1. IrScSi$_3$ (I4mm, tetragonal): r²SCAN computed band gap 0.00 eV
2. β-lithium nitride (P6$_3$/mmc, hexagonal): GGA-PBE computed band gap 1.25 eV [experiment: Li3N (hexagonal alpha-Li3N, P6/mmm): band gap 2.18 eV (single crystal, optical measurement)]
3. CuAu-ordered Ga$_{0.5}$Al$_{0.5}$N (P$\bar{4}$m2, tetragonal), +0.5% isotropic strain within the (001) plane: r2SCAN+rVV10 computed band gap 3.34 eV
4. GeSi3 (P-4m2), -2.4% biaxial strain in the (001) plane: HSE computed band gap 0.77 eV
5. zinc-blende aluminum phosphide (F$\bar{4}$3m, cubic): GW (G0W0 from PBE) computed band gap 2.36 eV [experiment: band gap 2.5 eV (300 K)]
6. Zr2Ag (I4/mmm): LDA (VWN) computed band gap 0.00 eV
7. PbCa$_3$ (Pm$\bar{3}$m, cubic): GGA-PBEsol computed band gap 0.00 eV
8. ordered BaTe$_{0.5}$S$_{0.5}$ (P4/mmm, tetragonal): revPBE computed band gap 2.27 eV
9. Ag$_2$Y (I4/mmm, tetragonal): rSCAN computed band gap 0.00 eV
10. half-Heusler lithium zinc arsenide: HSE06+D3(BJ) computed band gap 1.60 eV [experiment: band gap 1.51 eV]
11. wurtzite magnesium sulfide: r2SCAN0 computed band gap 5.64 eV
12. trigonal magnesium antimonide, under 2 GPa: PBE0@PBE computed band gap 1.11 eV [experiment: Mg3Sb2 (α, P-3m1) at ambient pressure: band gap 0.82 eV (298 K)]
13. CuPt-ordered InGaP2 (R3m): GGA-PBEsol computed band gap 0.66 eV [experiment: band gap 1.85 eV (CuPt-ordered, 298 K, ordered alloy, smallest gap observed)]
14. Ba$_2$Cl$_3$F (Pn$\bar{3}$m, cubic): PBE0@PBE computed band gap 7.78 eV
15. ZrSiC$_2$ (P3m1, trigonal): HSE computed band gap 1.58 eV
16. aluminum nitride: GGA-PBEsol computed band gap 4.11 eV [experiment: band gap 6.3 eV (hexagonal)]
17. cubic mercury telluride (F$\bar{4}$3m, cubic), under 2 GPa: SCAN computed band gap 0.00 eV [experiment: HgTe (F-43m) at ambient pressure: band gap 0.0 eV (300 K)]
18. silicon, under 2 GPa: r2SCAN+rVV10 computed band gap 0.71 eV [experiment: Si (Fd-3m): band gap 1.14 eV (undoped)]
19. bcc sodium, under 8 GPa: GGA-PBE computed band gap 0.00 eV [experiment: Na (bcc, Im-3m) at ambient pressure: band gap 0 eV (a metal, no gap)]
20. lithium zinc thiophosphate (I$\bar{4}$, tetragonal), under 1.5 GPa: HSE computed band gap 3.72 eV [experiment: LiZnPS4 (I-4) at ambient pressure: band gap 3.38 eV (powder, optical gap)]
21. antifluorite rubidium sulfide: GW (G0W0 from PBE) computed band gap 3.62 eV
22. Ru$_3$Cu (P4/mmm, tetragonal): DFT-LDA computed band gap 0.00 eV
23. magnesium oxide, -0.8% uniaxial strain parallel to [001]: rev-vdW-DF2 computed band gap 4.63 eV [experiment: unstrained MgO (rock-salt, Fm-3m): band gap 8.0 eV (approximate value)]
24. TaMo2 (I4/mmm): r²SCAN computed band gap 0.00 eV